At the DFT (PBEsol) level, MnTe (P63/mmc) shows an a of 3.989 Å, a unit cell dimension c of 6.239 Å, a ρ_calc of 7.052 g cm⁻³, an average nearest-neighbour interatomic distance of 2.781 Å, a shortest Mn nearest-neighbour distance of 2.781 Å and a maximum distance from Mn to its first-shell neighbors of 3.119 Å. When it is measured, a = 4.132, c = 6.712 Å (NiAs type) and the density is 6 g/cm³ (hexagonal, 298 K).
At the DFT (PBEsol) level, Mo2IrCu (Pmm2) (at 4 GPa) shows an a of 2.693 Å, a lattice constant b of 4.340 Å, a unit cell dimension c of 4.736 Å, a ρ_calc of 13.43 g cm⁻³, an average nearest-neighbour interatomic distance of 2.667 Å and a shortest Ir nearest-neighbour distance of 2.656 Å.
According to DFT (PBEsol), ordered PbSi0.5Ge1.5 (No. 8) (+2.4% uniaxial strain parallel to [001]) has an a of 14.17 Å, a lattice constant b of 4.228 Å, a unit cell dimension c of 6.224 Å, a ρ_calc of 6.541 g cm⁻³, an average nearest-neighbour interatomic distance of 2.531 Å and a shortest Ge nearest-neighbour distance of 2.415 Å.
At the DFT (r2SCAN) level, Au3Cu3Sn2 (Amm2) (-3% uniaxial strain along [010]) shows an a of 4.314 Å, a lattice constant b of 5.979 Å, a unit cell dimension c of 10.51 Å, a ρ_calc of 12.48 g cm⁻³, an average nearest-neighbour interatomic distance of 2.664 Å and a shortest Sn nearest-neighbour distance of 2.747 Å.
At the DFT (PBEsol) level, CaMgCuO3 (No. 44) (12 GPa) shows an a of 2.939 Å, a lattice constant b of 3.669 Å, a unit cell dimension c of 11.39 Å, a ρ_calc of 4.756 g cm⁻³, an average nearest-neighbour interatomic distance of 1.939 Å and a shortest Cu nearest-neighbour distance of 1.840 Å.
According to DFT (r2SCAN), MgZrInC (No. 187) has an a of 3.378 Å, a unit cell dimension c of 14.89 Å, a ρ_calc of 5.469 g cm⁻³ and an average nearest-neighbour interatomic distance of 2.495 Å.
According to DFT (PBE), FeNi3B3 (Cc) (-1.6% biaxial strain in the (001) plane) has an a of 6.271 Å, a lattice constant b of 4.837 Å, a unit cell dimension c of 7.903 Å, a ρ_calc of 7.477 g cm⁻³, an average nearest-neighbour interatomic distance of 1.979 Å and a shortest Fe nearest-neighbour distance of 2.036 Å.
At the DFT (PBEsol) level, Ba3SnS5 (No. 140) (ε_biax = +3% in the (001) plane) shows an a of 8.608 Å, a unit cell dimension c of 13.98 Å, a ρ_calc of 4.431 g cm⁻³, an average nearest-neighbour interatomic distance of 2.735 Å, a shortest Sn nearest-neighbour distance of 2.363 Å and a maximum distance from Sn to its first-shell neighbors of 2.363 Å.
According to DFT (PBEsol), MgCd2ZnO4 (P3m1) has an a of 3.392 Å, a unit cell dimension c of 11.20 Å, a ρ_calc of 5.631 g cm⁻³, an average nearest-neighbour interatomic distance of 2.040 Å, a shortest Mg nearest-neighbour distance of 1.966 Å and a maximum distance from Mg to its first-shell neighbors of 2.032 Å.
According to DFT (PBE), AuCu5Sn6 (No. 12) (ε_biax = -1.5% in the (010) plane) has an a of 12.47 Å, a lattice constant b of 4.282 Å, a unit cell dimension c of 8.902 Å, a ρ_calc of 8.576 g cm⁻³, an average nearest-neighbour interatomic distance of 2.612 Å and a shortest Cu nearest-neighbour distance of 2.489 Å.
According to DFT (PBEsol), Al2Ga2NP3 (No. 160) (3 GPa) has an a of 3.662 Å, a unit cell dimension c of 36.21 Å, a ρ_calc of 3.557 g cm⁻³, an average nearest-neighbour interatomic distance of 2.188 Å, a shortest Ga nearest-neighbour distance of 1.940 Å and a maximum distance from Ga to its first-shell neighbors of 2.323 Å.
At the DFT (PBE) level, LaNi2Zn (P63/mmc) shows an a of 5.290 Å, a unit cell dimension c of 16.49 Å, a ρ_calc of 8.022 g cm⁻³, an average nearest-neighbour interatomic distance of 2.651 Å, a shortest Ni nearest-neighbour distance of 2.527 Å and a maximum distance from Ni to its first-shell neighbors of 2.652 Å.
At the DFT (PBE) level, CoNi2B3 (Amm2) shows an a of 8.964 Å, a lattice constant b of 2.931 Å, a unit cell dimension c of 7.296 Å, a ρ_calc of 7.234 g cm⁻³ and an average nearest-neighbour interatomic distance of 1.942 Å.
At the DFT (PBE) level, zinc germanium nitride (No. 14) (+2% uniaxial strain parallel to [100]) shows an a of 5.666 Å, a lattice constant b of 6.412 Å, a unit cell dimension c of 5.511 Å, a ρ_calc of 5.509 g cm⁻³, an average nearest-neighbour interatomic distance of 1.913 Å and a shortest Zn nearest-neighbour distance of 2.009 Å.
At the DFT (PBEsol) level, MoFeGa (I4mm) (remark: doubtful) shows an a of 2.836 Å, a unit cell dimension c of 9.667 Å, a ρ_calc of 9.463 g cm⁻³, an average nearest-neighbour interatomic distance of 2.495 Å, a shortest Ga nearest-neighbour distance of 2.477 Å and a maximum distance from Ga to its first-shell neighbors of 2.998 Å.
According to DFT (PBE), ordered PbS0.25Se0.5Te0.25 (No. 160) has an a of 4.419 Å, a unit cell dimension c of 43.33 Å, a ρ_calc of 7.795 g cm⁻³, an average nearest-neighbour interatomic distance of 3.096 Å, a shortest Se nearest-neighbour distance of 3.101 Å and a maximum distance from Se to its first-shell neighbors of 3.121 Å.
At the DFT (PBEsol) level, CuMnP (No. 189) shows an a of 5.967 Å, a unit cell dimension c of 3.314 Å, a ρ_calc of 7.287 g cm⁻³ and an average nearest-neighbour interatomic distance of 2.264 Å.
According to DFT (PBEsol), Na2H2OTe (No. 6) (-3% uniaxial strain parallel to [010]) has an a of 4.599 Å, a lattice constant b of 4.542 Å, a unit cell dimension c of 4.994 Å, a ρ_calc of 3.050 g cm⁻³, an average nearest-neighbour interatomic distance of 1.659 Å and a shortest Na nearest-neighbour distance of 2.295 Å.
At the DFT-LDA level, GeSi3O8 (C2/m) shows an a of 8.420 Å, a lattice constant b of 5.451 Å, a unit cell dimension c of 4.221 Å, a ρ_calc of 4.883 g cm⁻³, an average nearest-neighbour interatomic distance of 1.771 Å and a ∠(a, c) of the conventional cell of 90.41 °.
At the PBE+D3(BJ) level, NbWSe4 (No. 187) shows an a of 3.348 Å, a unit cell dimension c of 12.66 Å, a ρ_calc of 8.010 g cm⁻³, an average nearest-neighbour interatomic distance of 2.563 Å, a shortest W nearest-neighbour distance of 2.546 Å and a maximum distance from W to its first-shell neighbors of 2.546 Å.
At the DFT (PBE) level, Ge3Si5C5Sn3 (R3m) (+1.5% biaxial strain in the (0001) plane) shows an a of 3.646 Å, a unit cell dimension c of 71.32 Å, a ρ_calc of 4.699 g cm⁻³, an average nearest-neighbour interatomic distance of 2.108 Å, a shortest C nearest-neighbour distance of 1.891 Å and a maximum distance from C to its first-shell neighbors of 2.232 Å.
At the DFT (r2SCAN) level, ordered In0.8Ga0.2As0.2Sb0.8 (No. 166) (1 GPa) shows an a of 4.148 Å, a unit cell dimension c of 52.00 Å, a ρ_calc of 7.015 g cm⁻³, an average nearest-neighbour interatomic distance of 2.906 Å, a shortest Ga nearest-neighbour distance of 2.864 Å and a maximum distance from Ga to its first-shell neighbors of 2.864 Å.
According to DFT (PBEsol), niobium nitride (No. 186) (3 GPa) has an a of 3.132 Å, a unit cell dimension c of 5.949 Å, a ρ_calc of 7.026 g cm⁻³, an average nearest-neighbour interatomic distance of 1.958 Å, a shortest N nearest-neighbour distance of 1.958 Å and a maximum distance from N to its first-shell neighbors of 2.074 Å. In experiments on NbN (B1 (NaCl), Fm-3m) at ambient pressure, the density is 8.43 g/cm³.
According to DFT (PBE), magnesium oxide has an a of 4.247 Å, a ρ_calc of 3.495 g cm⁻³, an average nearest-neighbour interatomic distance of 2.123 Å, a shortest O nearest-neighbour distance of 2.123 Å and a maximum distance from O to its first-shell neighbors of 2.123 Å. Measurements on it find a = 4.21 Å (NaCl type, 273 K, regression of lattice parameter data, value at 0 C) and a density of 3.58 g/cm³ (magnesia).
According to DFT (PBEsol), Cu2NiSn (No. 38) (ε_biax = -2% in the (001) plane) has an a of 4.167 Å, a lattice constant b of 5.321 Å, a unit cell dimension c of 9.436 Å, a ρ_calc of 9.665 g cm⁻³, an average nearest-neighbour interatomic distance of 2.551 Å and a shortest Sn nearest-neighbour distance of 2.605 Å.
At the DFT (PBEsol) level, CoPtPd2Si4 (No. 6) shows an a of 5.402 Å, a lattice constant b of 3.433 Å, a unit cell dimension c of 5.960 Å, a ρ_calc of 8.703 g cm⁻³, an average nearest-neighbour interatomic distance of 2.353 Å and a ∠(a, c) of the conventional cell of 90.33 °.
At the DFT (PBEsol) level, AuAg3In2 (No. 187) (8 GPa) shows an a of 4.633 Å, a unit cell dimension c of 5.597 Å, a ρ_calc of 11.97 g cm⁻³, an average nearest-neighbour interatomic distance of 2.707 Å, a shortest In nearest-neighbour distance of 2.675 Å and a maximum distance from In to its first-shell neighbors of 3.025 Å.
According to DFT-LDA, ordered In0.75Al0.25As (No. 8) has an a of 13.87 Å, a lattice constant b of 4.185 Å, a unit cell dimension c of 7.243 Å, a ρ_calc of 5.385 g cm⁻³, an average nearest-neighbour interatomic distance of 2.518 Å and a ∠(a, c) of the conventional cell of 100.0 °.
At the DFT (PBEsol) level, ordered Sn0.25Si0.75 (No. 160) (-3% uniaxial strain parallel to [0001]) shows an a of 4.060 Å, a unit cell dimension c of 19.26 Å, a ρ_calc of 3.677 g cm⁻³, an average nearest-neighbour interatomic distance of 2.391 Å, a shortest Si nearest-neighbour distance of 2.309 Å and a maximum distance from Si to its first-shell neighbors of 2.553 Å.
At the DFT (r2SCAN) level, gamma-platinum dibismuthide shows an a of 6.629 Å, a unit cell dimension c of 6.342 Å, a ρ_calc of 12.65 g cm⁻³ and an average nearest-neighbour interatomic distance of 2.787 Å. Experiment gives it a = 6.571, c = 6.171 Å (trigonal layered, noncentrosymmetric P31m, single crystal, single-crystal X-ray diffraction). Experiment gives PtBi2 (pyrite, Pa-3) a density of 13.526 g/cm³ (298 K).
At the DFT (PBEsol) level, Au2P3 (No. 12) (+0.8% uniaxial strain parallel to [010]) shows an a of 5.849 Å, a lattice constant b of 14.65 Å, a unit cell dimension c of 4.655 Å, a ρ_calc of 8.610 g cm⁻³, an average nearest-neighbour interatomic distance of 2.264 Å and a shortest Au nearest-neighbour distance of 2.347 Å. Experiment gives Au2P3 (C2/m) a = 5.863, b = 14.439, c = 4.674 Å (X-ray diffraction, on the paper's own axes).
At the PBE+U level, NiAl4O7 (No. 63) shows an a of 12.75 Å, a lattice constant b of 7.295 Å and a unit cell dimension c of 5.940 Å.